[HSE06] AlMoO4(IO3) in P3, No. 143: calculated E_g^dir = 5.24 eV
[HSE06] BiCuSCl2 in Cmcm, No. 63: calculated E_g^dir = 1.63 eV; vs measured: band gap 1.44 eV (polycrystal, optical transmission)
[HSE06] Rb3BAs2 in C2/c: calculated E_g^dir = 2.39 eV
[r²SCAN+rVV10] RbMnP in P4/nmm, No. 129: calculated E_g^dir = 1.30 eV
[r2SCAN] BaTcTeO6 in P2/c, No. 13: calculated E_g^dir = 0.67 eV
[r²SCAN+U] TlMnF6 in P-1: calculated E_g^dir = 1.70 eV
[HSE06] Y2TaReN6 in R3, No. 146: calculated E_g^dir = 2.30 eV
[PBE] RbLuBr4 in I41/a, No. 88: calculated E_g^dir = 4.41 eV
[HSE06] mercuric oxide in Pbcm, No. 57: calculated E_g^dir = 2.74 eV
[PBE0] Rb2NaTlF6 in Fm-3m, No. 225: calculated E_g^dir = 6.48 eV, density = 4.87 g/cc, ΔE vs. competing phases = -25 meV/atom
[PBE] BaBiF5 in C2/c, No. 15: calculated E_g^dir = 4.53 eV
[PBE0] Sr2HfGeO6 in I4/m, No. 87: calculated E_g^dir = 7.24 eV, density = 7.07 g/cc
[HSE06] ScHTe in P-6m2: calculated E_g^dir = 1.19 eV
[r²SCANh] TlZr2O5F in Cm, No. 8: calculated E_g^dir = 3.12 eV, density = 7.43 g/cc, ΔE vs. competing phases = 74 meV/atom
[HSE06] Ba2YbTaO6 in Fm-3m, No. 225: calculated E_g^dir = 5.02 eV
[HSE06] magnesium oxide: calculated E_g^dir = 6.56 eV, density = 3.61 g/cc, ΔE vs. competing phases = -1505 meV/atom; vs measured: band gap 7.83 eV, density 3.58 g/cm³ (periclase, 298 K)